Calculated properties

- Ta5Ru in Cmmm: PET-OMat-S (machine-learned potential) V/N 17.4 Å³/atom
- AlPS2Se2 in C2: r2SCAN CBM effective mass 0.73 m_0
- AgCuIn in I4mm: r2SCAN (remark: doubtful: it relaxed to a cell whose proportions differ from the given one's by over 8%) N(E) within ~0.2 eV of EF 0.225 states/eV per atom, average Fermi velocity 13.35 10⁵ m/s
- BaCd2AgZn in Fmm2: HISS V/N 26.4 Å³/atom
- CdZn4Se5 in R3m, -0.75% biaxial strain in the (0001) plane: HSE06 calculated minimum direct band gap 1.882 eV, strain energy Es 0.987 meV atom⁻¹, avg. in-plane stress (+ = tension) -0.879 GPa [experimental value: Cd0.2Zn0.8Se (alloy, zincblende, F-43m): band gap 2.37 eV (film, 300 K, spectroscopic ellipsometry)]
- BeCdSn2Bi4 in I-4: PBEsol heat of formation 0.17 eV atom⁻¹
- cinnabar (HgS) in P3221: r²SCAN+D3(BJ) (remark: doubtful) V/N 24.2 Å³/atom [experimental value: volume 23.55 Å³/atom (diffraction)]
- LaScGa2 in P4/mmm, ε_[001] = -1%, uniaxial: mBEEF V/N 22.2 Å³/atom